When Ni<sub>3</sub>Cu<sub>3</sub>Sn<sub>2</sub> [No. 160] (at 20 GPa) is calculated with vdW-DF-C09, the computed band gap E<sub>g</sub> is 0.00 eV.
When Ga<sub>2</sub>NAs [No. 160] (-0.75% uniaxial strain along [1-100]) is calculated with DFT (PBE), the unit-cell parameter a is 3.618 Å, the c is 18.30 Å, the theoretical density is 5.457 g/cm3, the ⟨d<sub>NN</sub>⟩ is 2.113 Å, the distance from gallium to the closest atom in its first coordination shell is 1.967 Å and the first-shell Ga bond distance (max.) is 2.168 Å.
We ran CHGNet 0.3.0 (machine-learned potential) on MgZn3O4 [Amm2] (+2.25% uniaxial strain along [001]) and found that its V/N is 13.0 Å3/atom.
Measurements on HfS2 (P-3m1) find a band gap of 1.9 eV. When HfS<sub>2</sub> (hafnium disulfide) [No. 186] is calculated with revPBE, the computed band gap E<sub>g</sub> is 1.00 eV.
We ran DFT (PBEsol) on BaSrMn2O5 [Pmc21] (no spin) (remark: doubtful: it includes the strain energy of another functional's geometry) and found that its energy difference ΔE with respect to the ferromagnetically initialised state is 1412 meV per Mn atom.
We ran DFT (PBEsol) on WMoO<sub>6</sub> [No. 65] and found that its V/N is 15.0 Å3/atom.
We ran DFT (PBEsol) on LiSbHf<sub>2</sub>O<sub>6</sub> [No. 121] (at 4 GPa) and found that its volume change is -2.303 %.
In the lab, unstrained ZnIn2Se4 (I-4) shows a volume of 26.60 Å³/atom (diffraction). We ran PET-MAD-S 1.6 (machine-learned potential) on ZnIn<sub>2</sub>Se<sub>4</sub> (zinc indium selenide) [No. 39] (-1.2% biaxial strain in the (001) plane) and found that its V/N is 27.1 Å3/atom.
When Si5C4Sn [R3m] is calculated with GFN1-xTB (tight binding), the D(E) averaged from about 0.2 eV below to about 0.2 eV above E<sub>F</sub> is 0.140 states/eV per atom.
When Li<sub>3</sub>Co<sub>2</sub>NiO<sub>6</sub> [No. 12] is calculated with PET-OMat-S (machine-learned potential), the Voigt–Reuss–Hill shear modulus is 63.08 GPa, the Young's modulus (Voigt–Reuss–Hill average) is 161.4 GPa, the Hill-averaged Poisson ratio is 0.279, the longitudinal sound velocity v<sub>l</sub> (polycrystalline) is 6.510 km s⁻¹, the aggregate shear-wave velocity V<sub>S</sub> is 3.605 km s⁻¹ and the θ<sub>D</sub> from the mean sound velocity is 589.0 K.
When Sr<sub>3</sub>MgPtO<sub>6</sub> [No. 167] is calculated with DFT-LDA (remark: doubtful), the conduction-band effective mass is 2.86 m0.
Experiment gives FeSe2 (Pnnm) a volume of 16.52 Å³/atom (198 K, diffraction). We ran DFT (PBE) on marcasite-type iron diselenide [No. 58] and found that its V/N is 16.7 Å3/atom.
We ran DFT (PBEsol) on In<sub>2</sub>NP [No. 156] (+1.6% uniaxial strain along [1-100]) and found that its V/N is 20.2 Å3/atom.
When Hf<sub>2</sub>Ag [No. 139] (at 1.5 GPa) is calculated with DFT (PBEsol), the unit-cell parameter a is 3.166 Å, the c is 11.73 Å, the theoretical density is 13.13 g/cm3 and the ⟨d<sub>NN</sub>⟩ is 2.954 Å.
We ran DFT (PBE) on antifluorite magnesium stannide [No. 225] (at 1 GPa) and found that its D(E) averaged from about 0.2 eV below to about 0.2 eV above E<sub>F</sub> is 0.083 states/eV per atom.
When a sheet of NiSBr is calculated with MS2, the computed band gap E<sub>g</sub> is 0.00 eV.
When HfSnO<sub>4</sub> [No. 65] (+1% uniaxial strain along [010]) is calculated with PBE0@PBE, the computed band gap E<sub>g</sub> is 4.89 eV.
When Cd<sub>3</sub>Tl [No. 166] is calculated with MACE-MPA-0 (machine-learned potential), the elastic modulus C<sub>44</sub> is 5.36 GPa, the Hill-averaged Poisson ratio is 0.444, the longitudinal sound velocity v<sub>l</sub> (polycrystalline) is 1.891 km s⁻¹, the aggregate shear-wave velocity V<sub>S</sub> is 0.603 km s⁻¹ and the θ<sub>D</sub> from the mean sound velocity is 69.41 K.
When Co<sub>2</sub>Ni<sub>6</sub>Si<sub>3</sub>Ge [No. 156] is calculated with DFT (PBEsol), the computed band gap E<sub>g</sub> is 0.00 eV.
We ran DFT (PBEsol) on FeAlO<sub>3</sub> [No. 155] and found that its E<sub>form</sub> is -2.14 eV atom⁻¹.
When Ba2GaSbO6 [P4/mmm] is calculated with DFT (PBEsol), the elastic modulus C<sub>44</sub> is 102.8 GPa, the Hill-averaged Poisson ratio is 0.227, the longitudinal sound velocity v<sub>l</sub> (polycrystalline) is 6.181 km s⁻¹, the aggregate shear-wave velocity V<sub>S</sub> is 3.674 km s⁻¹ and the θ<sub>D</sub> from the mean sound velocity is 513.0 K.
We ran HSE06@PBE on Mg<sub>2</sub>CdZnS<sub>4</sub> [No. 121] (+2.4% biaxial strain in the (001) plane, other dimensions held) and found that its computed band gap E<sub>g</sub> is 3.05 eV.
When SiO2 [Ima2] (+1.5% shear strain between [001] and [100]) is calculated with DFT (PBE), the ⟨d<sub>NN</sub>⟩ is 1.631 Å, the distance from silicon to the closest atom in its first coordination shell is 1.625 Å and the first-shell Si bond distance (max.) is 1.641 Å.
When a sheet of In<sub>2</sub>Sb<sub>4</sub>Te<sub>9</sub> is calculated with DFT (PBEsol), the electron affinity is 4.76 eV.